[ωB97M(2)//PBE0-D3(BJ)] gas-phase reaction SnCl4(NMe3) → SnCl4 + NMe3 (remark: not checked against measurements): bond dissociation enthalpy at 298 K = 78.6 kJ/mol
[CCSD(T)//ωB97X-D3(BJ)] gas-phase dissociation WO2Me → WO2 + CH3 (remark: not checked against measurements; some of this molecule's thresholds have a large triples correction): bond dissociation energy D_0 = 3.27 eV
[r²SCAN+rVV10] one O2 molecule on free-standing monolayer 1H-WS2 with two S vacancies, one in each face and as close as they can be, in its physisorption well (remark: the molecule can also react with the sheet): centre-of-mass height above the mid-plane of the sheet = 3.88 Å, in-plane c.m. offset from the middle of the defect = 0.32 Å, acute angle between the molecule's axis and the sheet's normal = 62 degrees, net charge of the molecule from Bader analysis = -0.04 e, min. r(O_mol···W_sheet) = 3.86 Å, min. r(O_mol···S_sheet) = 3.50 Å
[DFT (PBEsol)] lone Mo adatom on two epitaxial Pt monolayers strained to the in-plane lattice of the underlying Ir(111) (remark: not checked against measurements; functionals disagree on its spin; the added element's arrangement is assumed): surface migration energy by the hopping mechanism, easiest direction = 0.209 eV
[r²SCAN with semicore states] amorphous InGaZnO4 (cooled at 270 K/ps), In atom (bonded to 5 O at 2.04 to 2.25 Å), defect-free, quenched sample 6 (remark: such values missed their lab check, which had only other elements; a learned potential made the glass): ¹¹⁵In quadrupole coupling C_Q (eQV_zz/h) = 240 MHz
[HSE06 on r²SCAN geometries] interstitial Ru in amorphous Hf2Si2O5N2, charge state 0, averaged over cells (remark: not checked against measurements; a learned potential made the glass): effective migration barrier over 10 Å, measured from the lowest site = 2.74 eV
[RPBE//rev-vdW-DF2] *CH3CH2C → *CH3CHC + *H over Mo(321) (remark: not checked against measurements): ΔrE for separately adsorbed species = -0.38 eV
[DFT (r2SCAN)] MoSi2 (I4/mmm, No. 139), C11b structure, uniaxial tension along [111], all other stress components relaxed (remark: not checked against measurements; in r2SCAN an instability sets in before the peak): engineering strain corresponding to the ideal tensile strength = 16.3 %
[CCSD(T)//PBE0-D3(BJ)] gas-phase reaction Sc(N(CH3)2)3 → ScH(N(CH3)2)2 + CH3NCH2 (remark: not checked against measurements): molar enthalpy of reaction at 298 K = 197.1 kJ/mol
[DFT (r2SCAN)] glassy In2O3, O atom (bonded to 4 In; 3.13 Å from the defect) (the higher in coupling of 2 such) at an O vacancy holding two H (charge 0; as two H on metals; the missing O was bonded to 4 In; nearest metals In at 1.8 Å, In at 2.4 Å, In at 2.5 Å, In at 3.1 Å and In at 3.7 Å) (remark: such values missed their lab check; a learned potential made the glass): ¹⁷O QCC (C_Q) = 1.96 MHz, quadrupolar asymmetry = 0.57
[binary-encounter-Bethe (BEB) theory on Hartree-Fock orbitals with an ωB97M-V threshold] gaseous c-C4H2F4, name: 3,3,4,4-tetrafluorocyclobutene (remark: not checked against measurements): ionization rate constant Kiz for Maxwellian electrons at Te = 2 eV = 5e-17 m³/s, ionization rate constant Kiz for Maxwellian electrons at Te = 3 eV = 6e-16 m³/s, ionization rate constant Kiz for Maxwellian electrons at Te = 5 eV = 5.6e-15 m³/s, ionization rate constant Kiz for Maxwellian electrons at Te = 10 eV = 4.2e-14 m³/s
[RPBE on rescaled rev-vdW-DF2 geometries] C54-TiSi2(111) slab with one Ge atom substituted at the Ti site 1.8 Å below its Si-terminated surface, off-site relaxation of Ge, indices for a cell with a < b < c (remark: the same calculation in rev-vdW-DF2 missed its lab check on pure metals; the clean surface is partly reconstructed): formation energy of substitutional Ge on the Ti site (referenced to the elemental solids) = 2.90 eV, segregation energy ΔE_seg referenced to a like site 4.7 Å beneath the surface (negative values favour this site) = -1.30 eV
[r²SCAN+rVV10] unsupported 6-cation-layer (001) slab cleaved from ferroelectric o-HfO2 (Pca21), Ti-doped in the outermost cation plane of the positive polar face, 1 Hf replaced per 1×2 cell of 52 Å², 2 OH⁻ per cell added to that face and 2 H⁺ to the negative face, polar axis c (remark: not checked against measurements; sensitive to the arrangement of H; the k-mesh can miss a band edge): surface ionization energy at the positive end of the polarization = 6.83 eV, ionization energy (IE) at the face with negative polarization charge = 5.86 eV, electron affinity E_vac − EC on the side with positive bound polarization charge = 3.19 eV, electron affinity χ of the negatively poled surface = 2.23 eV, calculated energy band gap (counting any surface states) = 3.6 eV
[DFT (r2SCAN)] amorphous In-Ga-Zn oxide (In:Ga:Zn = 1:1:2), O atom (bonded to 3 Zn; to 4 Zn without the defect; 1.63 Å from the defect) at interstitial H (charge -1; as a hydroxyl; nearest metals Zn at 2.5 Å, Zn at 2.5 Å, Zn at 2.6 Å, Ga at 2.7 Å and In at 2.8 Å) (remark: such values missed their lab check; a learned potential made the glass; metals trap two of the electrons, and in HSE06 such forms are almost never as stable as charge +1; includes a lasting rearrangement of the glass): ¹⁷O QCC (C_Q) = -2.82 MHz, quadrupolar asymmetry = 0.81
[RPBE//r²SCAN+rVV10] fluorinated beta-Ga2O3(010), 11.6 F/nm², ligand transfer F* + Al(CH3)3 → CH3* + AlF(CH3)2, which hands CH3 to a top Ga atom (originally bonded to 3 F and 2 O), lateral cell area of 1.37 nm² (remark: r2SCAN+rVV10 missed its lab check on barriers; a ligand has nearly transferred in the adsorbed state; the saddle may be that of another motion; the surface is metastable, as it has a lower form): activation barrier relative to the adsorbed state = 0.27 eV
[r²SCAN+rVV10] AlMe3 adsorbed on bare anatase TiO2(001), associative (non-dissociative) adsorption at 0.78 nm⁻² (remark: the real surface's reconstruction is left out; at best metastable, as a reacted form is lower in r2SCAN+rVV10; a bond of the surface opens): shortest C-Ti bond length between adsorbate and surface = 2.15 Å, shortest Al-O bond length between adsorbate and surface = 1.77 Å, largest Δr(Al–C) upon adsorption = 0.318 Å
[PBEsol with a finer k-mesh on r²SCAN+rVV10 geometries] tetragonal (P4mm) PbZr0.5Ti0.5O3(001) sandwiched between short-circuited Al(001) electrodes, 17 cation planes thick, ending in PbO, ordered alloy, fcc Al strained to fit the film, abrupt single-domain model (remark: the same calculation in HSE06 missed its lab check; an electrode reconstructed): electron SBH at the interface on the tail side of the polarization vector = 0.98 eV, conduction-band offset from the electrode Fermi level (P toward the interface) = 0.35 eV, Schottky barrier for holes ΦBp (P away from the contact) = 1.42 eV, hole SBH at the interface on the head side of the polarization vector = 2.05 eV
[binary-encounter-Bethe (BEB) theory on Hartree-Fock orbitals with an ωB97M-V threshold] gaseous RuI(CO)3, name: tricarbonyliodoruthenium (remark: not checked against measurements; Hartree-Fock's electronic state may differ from DFT's): total electron-impact ionization cross section at 10 eV = 0.839 Å², total electron-impact ionization cross section at 12 eV = 2.13 Å², total electron-impact ionization cross section at 15 eV = 4.36 Å², total electron-impact ionization cross section at 20 eV = 7.43 Å², total electron-impact ionization cross section at 30 eV = 12.5 Å², total electron-impact ionization cross section at 50 eV = 16.6 Å²
[hybrid DFT (HSE06)] alpha-quartz SiO2 (P3221), Os on Si's site, in its lowest form at each charge (remark: the spin is unsure; not checked against measurements): (+1/0) charge transition level above the VBM = 3.13 eV, pressure coefficient of the (+1/0) charge transition level with respect to the valence band edge = 19 meV/GPa, pressure coefficient of EC − ε(+1/0) = 86 meV/GPa
[B2GP-PLYP-D3(BJ)//ωB97X-D3(BJ)] CoCl(CO)2⁻ + CO⁺ ion-pair channel of gas-phase CoCl(CO)3 under electron impact (remark: not checked against measurements; a ground state's spin is unsure): 0 K thermochemical threshold energy = 13.65 eV
[r²SCAN+rVV10] (Mg, Hf) co-doped layered hexagonal AlN with 16.7% Mg and 16.7% Hf on the cation sites, layers held flat, fully relaxed Al32Mg8Hf8N48 supercell, one special quasi-random structure: average Bader charge per Al atom = 2.51 e, average Bader charge per Mg atom = 1.71 e, average Bader charge per Hf atom = 2.34 e, average Bader charge per N atom = -2.35 e
[detailed balance with unit sticking on RPBE//rev-vdW-DF2] CHCCHCCHCHO on the (0001) surface of ruthenium (remark: the same calculation in rev-vdW-DF2 missed its lab check on binding energies): log10(k_des/s⁻¹) at 200 °C = -23.7, log10(k_des/s⁻¹) at 300 °C = -15.8, log10(k_des/s⁻¹) at 400 °C = -10.3
[r²SCAN+rVV10//rev-vdW-DF2] CHCHCCHCHC on the (0001) surface of cobalt (remark: the same calculation in rev-vdW-DF2 missed its lab check; its magnetic state may differ from rev-vdW-DF2's): ΔE_form (ref. CH4(g) and H2(g)) = 7.75 eV
[DFT (r2SCAN)] RuSb (Pnma, No. 62), short axis b, intermediate axis a, long axis c: lattice parameter along the a axis = 5.876 Å, lattice parameter b = 3.821 Å, cell length c = 6.595 Å; vs measured: a = 5.961, b = 3.702, c = 6.58 Å (diffraction, on the paper's own axes)